Simulation summary

We ran PBE+D3 on an ultrathin sheet of BiSbSeTe2 (R3m) (1 layer) (remark: doubtful: it includes the strain energy of another functional's geometry) and found that its formation energy is -0.17 eV/atom.
We ran DFT-r2SCAN on NaLiTaNbO6 (R3) and found that its formation energy is -2.83 eV/atom.
We ran DFT (LDA) on CuO3Sn2 (P4/nmm) and found that its formation energy is -1.11 eV/atom.
When ordered Al0.5Ga0.5As (Cm) is calculated with DFT (LDA), the formation energy is -0.38 eV/atom.
We ran DFT-r2SCAN on WMoO6 (Pmn21) (remark: doubtful: it includes the strain energy of another functional's geometry) and found that its formation energy is -2.14 eV/atom.
We ran PET-MAD-S 1.6 (machine-learned potential) on AgBr2Cu (R3m) and found that its formation energy is -0.45 eV/atom.
When ordered Sn1.5Ge1.5P4 (P-6) is calculated with DFT-r2SCAN, the formation energy is 0.10 eV/atom.
We ran DFT (LDA) on B31 GeRh (remark: doubtful: it includes the strain energy of another functional's geometry) and found that its formation energy is -0.51 eV/atom. When GeRh (Pnma) is measured, the formation enthalpy is -113.8 kJ/mol (direct synthesis calorimetry).
We ran PBE+D3(BJ) on an ultrathin sheet of BiS2Se2Ta (Cm) (1 layer) and found that its formation energy is -0.42 eV/atom.
When Bi2S3Sc2Te3 (Cm) is calculated with r2SCAN+rVV10 (remark: doubtful: it includes the strain energy of another functional's geometry), the formation energy is -1.03 eV/atom.
We ran PET-OMat-S (machine-learned potential) on S8Sn2TiZr (C2/m) and found that its formation energy is -0.84 eV/atom.
We ran DFT (LDA) on Ag6AsCa6P4Sb (P-6) and found that its formation energy is -0.83 eV/atom.
When Nb3O10Sb (Cm) is calculated with SevenNet-0 (machine-learned potential), the formation energy is -2.19 eV/atom.
We ran MACE-MPA-0 (machine-learned potential) on C3Ge2Si6Sn (Cm) and found that its formation energy is 0.33 eV/atom.
When N2NbTi (I41/amd) is calculated with DFT-PBEsol, the formation energy is -1.59 eV/atom.
We ran DFT-r2SCAN on TiGeSi (C2/c) and found that its formation energy is -0.44 eV/atom.
When CaO3Ti (R-3) is calculated with MACE-MPA-0+D3(BJ) (machine-learned potential), the formation energy is -3.35 eV/atom. As measured, CaO3Ti (α) has a formation enthalpy of -1658.5 kJ/mol, or -3.4379 eV/atom (298 K).
We ran MACE-MPA-0 (machine-learned potential) on HfO8Si2Sn (P-1) and found that its formation energy is -2.67 eV/atom.
When GaTaTe4 (P2/m) is calculated with DFT (LDA) (remark: doubtful: it includes the strain energy of another functional's geometry), the formation energy is -0.16 eV/atom.
When an ultrathin sheet of Te2Zr (P-3m1) (1 layer) is calculated with MACE-MPA-0 (machine-learned potential) (remark: doubtful: it includes the strain energy of another functional's geometry), the formation energy is -0.89 eV/atom.
When O4SiTi (C2) is calculated with DFT-r2SCAN (remark: doubtful: it includes the strain energy of another functional's geometry), the formation energy is -3.09 eV/atom.
We ran DFT-r2SCAN on N2STi2 (Cmc21) and found that its formation energy is -1.47 eV/atom.
When BN (P-6m2) is calculated with PET-OMat-S (machine-learned potential) (remark: doubtful: it includes the strain energy of another functional's geometry), the formation energy is -1.32 eV/atom. Experimentally, BN (phase not stated) has a formation enthalpy of -60.7 kcal/mol (powder, 298 K, combustion calorimetry).
When Al2Ga2GeO8 (C2/m) is calculated with DFT (LDA) (remark: doubtful: it includes the strain energy of another functional's geometry), the formation energy is -2.64 eV/atom.
We ran SevenNet-l3i5 (machine-learned potential) on Pd5AlI2 (I4/mmm) (remark: doubtful: it includes the strain energy of another functional's geometry) and found that its formation energy is -0.44 eV/atom.
We ran SevenNet-0 (machine-learned potential) on EuPb3Te4 (Pm-3m) and found that its formation energy is -0.76 eV/atom.
When Au7Pd (Fm-3m) is calculated with SevenNet-l3i5 (machine-learned potential), the formation energy is -0.04 eV/atom.
We ran DFT-r2SCAN on ordered Hf0.75Zr0.25Al3 (Amm2) and found that its formation energy is -0.46 eV/atom.
We ran DFT-PBEsol on AgGeSc (P-62m) and found that its formation energy is -0.63 eV/atom.
We ran DFT-PBE on In4AlSb5 (I-4) and found that its formation energy is -0.13 eV/atom.
When Al2InN6Sc3 (Cm) is calculated with vdW-DF-cx (remark: doubtful: it includes the strain energy of another functional's geometry), the formation energy is -1.41 eV/atom.
We ran WC on TiPdSi2 (P21/m) and found that its formation energy is -0.54 eV/atom.